Computed values

With r²SCAN+rVV10, we obtain for Ba11SnSiAs8 in Iba2 a volume per atom of 34.3 Å³/atom.
With DFT (r2SCAN), we obtain for barium cadmium antimonide (BaCd2Sb2) in #194 a volume per atom of 32.9 Å³/atom.
With DFT (r2SCAN), we obtain for SrLaFe9Pt3InSb36 in P3 a volume per atom of 23.0 Å³/atom.
Calculations on strontium titanium oxide (Sr3Ti3O8) in #65 with DFT (r2SCAN) yield a volume per atom of 12.8 Å³/atom.
Calculations on zinc cobalt sulfide (ZnCo2S3) in #119 with r²SCAN+rVV10 yield a volume per atom of 18.3 Å³/atom.
Calculations on copper tantalum telluride in #215 with r²SCAN+rVV10 yield a volume per atom of 25.7 Å³/atom.
Calculations on K2HfTe2Cl in #194 with r²SCAN+rVV10 yield a volume per atom of 30.2 Å³/atom.
Calculations on zinc aluminate spinel in #227 with DFT (r2SCAN) yield a volume per atom of 9.4 Å³/atom. In experiments on ZnAl2O4 (Fd-3m), the volume is 9.44 Å³/atom (diffraction).
With DFT (r2SCAN), we obtain for BeB2O4 in P21/m a volume per atom of 7.1 Å³/atom.
With DFT (r2SCAN), we obtain for vanadium molybdenum iron silicide (V2Mo2Fe2Si5) in #72 a volume per atom of 12.7 Å³/atom.
With DFT (r2SCAN), we obtain for Be2Ge5N8 in #62 a volume per atom of 10.4 Å³/atom.
With DFT (r2SCAN), we obtain for Li3BaYCd2Sb4 in P21/m a volume per atom of 26.8 Å³/atom.
With r²SCAN+D4, we obtain for ordered Sb2Te0.5S2.5 in #31 a volume per atom of 27.4 Å³/atom.
Calculations on CuGaGeSiAs4 in #82 with DFT (r2SCAN) yield a volume per atom of 21.6 Å³/atom.
Calculations on BaUO4 in Pbcm with r²SCAN+U yield a volume per atom of 16.2 Å³/atom.
Calculations on ordered KHg0.5Cd0.5Sb in #187 with r²SCAN+rVV10 yield a volume per atom of 33.4 Å³/atom.
Calculations on CuAl2-type iron digermanide with DFT (r2SCAN) yield a volume per atom of 14.3 Å³/atom.
With DFT (r2SCAN), we obtain for ordered CsSn0.5Ge0.5 in #120 a volume per atom of 43.3 Å³/atom.
With DFT (r2SCAN), we obtain for tantalum vanadium carbide (TaVC) in #156 a volume per atom of 12.4 Å³/atom.
Calculations on copper scandium zirconium nitride (CuSc3Zr4N8) in #166 with DFT (r2SCAN) yield a volume per atom of 11.7 Å³/atom.
Calculations on palladium dioxide in #166 with DFT (r2SCAN) yield a volume per atom of 14.0 Å³/atom.
With hybrid DFT (HSE06), we obtain for TaIrSi in F-43m a volume per atom of 17.1 Å³/atom. Measurements on TaIrSi (Pnma) find a volume of 14.64 Å³/atom (diffraction).
With DFT (r2SCAN), we obtain for KBaPb2Hf2TiTaS12 in Pm a volume per atom of 23.5 Å³/atom.
Calculations on magnesium nitride in #60 with DFT (r2SCAN) yield a volume per atom of 11.6 Å³/atom.
Calculations on SiSF8 in #35 with HSE06+D3 yield a volume per atom of 16.5 Å³/atom.
Calculations on intermetallic K2Mg2Zn15 in #166 with DFT (r2SCAN) yield a volume per atom of 17.4 Å³/atom.
With DFT (r2SCAN), we obtain for hexagonal Y3Si5 a volume per atom of 19.9 Å³/atom.
Calculations on Tl2PdAs4Se8 in #2 with r²SCAN+rVV10 yield a volume per atom of 27.4 Å³/atom.
With r²SCAN+rVV10, we obtain for KPt2In in I-42d a volume per atom of 22.0 Å³/atom.
With r²SCAN+rVV10, we obtain for ordered YSe0.75S0.25 in #65 a volume per atom of 23.1 Å³/atom.
Calculations on holmium iridium boride (HoIr3B2) in #191 with DFT (r2SCAN) yield a volume per atom of 13.3 Å³/atom.
With DFT (r2SCAN), we obtain for hafnium titanium molybdenum carbide (HfTiMoC3) in #166 a volume per atom of 10.9 Å³/atom.